We ran DFT (PBE) on hcp silver (-1% axial strain in the [0001] direction) and found that its cell volume per atom is 17.8 Å^3/atom. In experiments on unstrained Ag (P63/mmc), the volume is 17.81 Å³/atom (diffraction).

We ran DFT (PBE) on Cr4C3N in Pm-3m (remark: not the ground state) and found that its electronic density of states near the Fermi level (within about 0.2 eV) is 0.851 states/eV per atom, its spin polarization near the Fermi level is 42.12 % and its highest spin magnetic moment among all atomic sites is 1.577 Bohr magnetons.

We ran PBE+D3(BJ) on BaSi$_2$ (barium disilicide) in I4/mmm and found that its electronic density of states near the Fermi level (within about 0.2 eV) is 0.379 states/eV per atom and its mean magnitude of the group velocity on the Fermi surface is 8.704 10⁵ m/s.

When Ge1 Hf3 O8 in Cmmm (under an applied pressure of 12 GPa) is calculated with DFT (PBEsol), the conduction-band effective mass is 0.71 m₀.